Simulation summary

Task: estimate the Vashishta (force field) result for SiO2 (P21/c) (-1.5% biaxial strain in the (100) plane) (remark: doubtful: the cells may differ in a second way, such as a distortion that only some of them made, so their differences needn't come from the stated change).
Answer: volume 13.6 Å³/atom
As measured, unstrained SiO2 (P3121) has a volume of 12.58 Å³/atom (diffraction).

Q: What does GGA-PBEsol give for InRbO$_2$ (R3m, #160)?
A: The shear modulus (Hill average) is 41.67 GPa, the Young's modulus (Hill average) is 108.7 GPa, the elastic constant C11 is 176.2 GPa, the elastic constant C12 is 71.49 GPa and the elastic constant C13 is 37.89 GPa.

Q: What does PET-OMat-S (machine-learned potential) give for Al2CO (R-3m) (remark: without LO-TO splitting)?
A: The highest zone-center phonon frequency is 732 cm-1.

Q: What does GGA-PBEsol give for InGeO$_3$ (P$\bar{3}$1m, #162)?
A: The static dielectric constant is 9.6.

Q: What does HSE12 give for Cd$_3$MgSe$_2$Te$_2$ (Amm2, #38)?
A: The volume is 31.4 Å³/atom.

Task: estimate the r²SCAN+rVV10 result for MoSnS$_4$ (Cm, #8) (in the SnMoSe$_4$ lattice) (remark: without LO-TO splitting).
Answer: highest zone-center phonon frequency 367 cm-1

Q: What does HSE06 give for Sr$_3$Ba$_3$As$_2$PBr$_3$ (Cm, #8) (remark: doubtful: it includes the strain energy of another functional's geometry)?
A: The energy of mixing from BaSrPBr and BaSrAsBr in the R3m structure is 0.535 meV/atom.

Q: What does SOGGA11 give for NiCuAl2 (P-6m2)?
A: The volume is 13.8 Å³/atom.